ordered GeS0.5Se1.5 [Pm] by rev-vdW-DF2 → mean atomic volume 22.1 A^3/atom
ZnIn2Te2 [P21/m] by PET-OMAD-S (machine-learned potential) → mean atomic volume 27.9 A^3/atom
Ta3Ag [Cmmm], at 8 GPa by MACE-MPA-0 (machine-learned potential) → mean atomic volume 17.3 A^3/atom
CoLaH5 [Immm], external pressure of 6 GPa by GGA-PBEsol → mean atomic volume 8.0 A^3/atom
SnPtHf6 [P-3], (0001) plane strained biaxially by +1.5% by PET-OMat-S (machine-learned potential) → mean atomic volume 21.1 A^3/atom
Sn2Sc6As [P-62m] by PET-MAD-S 1.6 (machine-learned potential) → mean atomic volume 22.3 A^3/atom
NiRh2Cs2S4 [Cmcm] by PET-OMat-S (machine-learned potential) → mean atomic volume 26.1 A^3/atom
Ti4PdCu [Cmmm] by GGA-PBEsol → mean atomic volume 15.3 A^3/atom
PbMgCs2P2 [P-4m2] by GGA-PBEsol → mean atomic volume 31.5 A^3/atom
Au3V [P63/mmc] by GGA-PBEsol (remark: not the ground state) → mean atomic volume 16.4 A^3/atom
infinite-layer CuSrO2 [P4/mmm], (100) plane strained biaxially by -1.2% by MACE-MPA-0 (machine-learned potential) → mean atomic volume 13.4 A^3/atom
SnCa2O4 [Pbam], (001) plane strained biaxially by +3% by r²SCAN → mean atomic volume 13.7 A^3/atom [measured: unstrained SnCa2O4 (Pbam): volume 13.02 Å³/atom (diffraction)]
Al2TaTi3N2 [P-3m1], -1% [11-20] uniaxial strain by PET-MAD-S 1.6 (machine-learned potential) → mean atomic volume 13.2 A^3/atom
ZnSrF4 [I41/a], (100) plane strained biaxially by +1.5% by CHGNet 0.3.0 (machine-learned potential) → mean atomic volume 15.2 A^3/atom [measured: unstrained ZnSrF4 (I41/a): volume 14.42 Å³/atom (diffraction)]
CrLaCl2F4 [I4/mmm], magnetic ordering: ferromagnetic by GGA-PBEsol → mean atomic volume 22.4 A^3/atom
C15H30InN3O3S3 [P-1] by rVV10 (remark: doubtful: the cell isn't fully relaxed) → mean atomic volume 9.8 A^3/atom
PtSnSr2O6 [Fm-3m] by rSCAN → mean atomic volume 12.8 A^3/atom
VBaP2 [P4/nmm] by PET-OMat-S (machine-learned potential) → mean atomic volume 24.1 A^3/atom
SrPbOSe2 [Pnma] by GGA-PBEsol → mean atomic volume 23.6 A^3/atom
UNa4O5 [I4/m] by HSE → mean atomic volume 13.2 A^3/atom
ordered LaPdAl0.5In0.5Ga2 [Pmm2] by GGA-PBEsol → mean atomic volume 20.3 A^3/atom
GaIn5P6 [P3m1], (0001) plane strained biaxially by -1% by PET-OMat-S (machine-learned potential) → mean atomic volume 25.1 A^3/atom
Ti3Hf3GeSi2 [P-62m] by PET-OMat-S (machine-learned potential) → mean atomic volume 17.5 A^3/atom
TaTi [Pmmn] by GGA-PBEsol → mean atomic volume 17.1 A^3/atom
MgRuPtIn [P4/mmm] by GGA-PBEsol → mean atomic volume 16.0 A^3/atom
PtCoBa2N [P4/mmm], external pressure of 6 GPa by GGA-PBEsol → mean atomic volume 20.3 A^3/atom
scheelite-type WSrO4 by vdW-DF → mean atomic volume 15.8 A^3/atom
Sn2LaCsO6 [P4/mmm], -0.5% [001] uniaxial strain by r²SCAN → mean atomic volume 13.9 A^3/atom
InWCa2O6 [Fm-3m], external pressure of 8 GPa by GGA-PBEsol → mean atomic volume 12.4 A^3/atom
ordered Ti4Si0.5Ge0.5C2S [Imm2], external pressure of 16 GPa by GGA-PBEsol → mean atomic volume 11.6 A^3/atom
Ga4ZnLiCo6 [I4/mmm], (100) plane strained biaxially by +0.5% by GGA-PBEsol → mean atomic volume 11.3 A^3/atom
RuSrBa2Se6 [I4/m] by r²SCAN → mean atomic volume 29.0 A^3/atom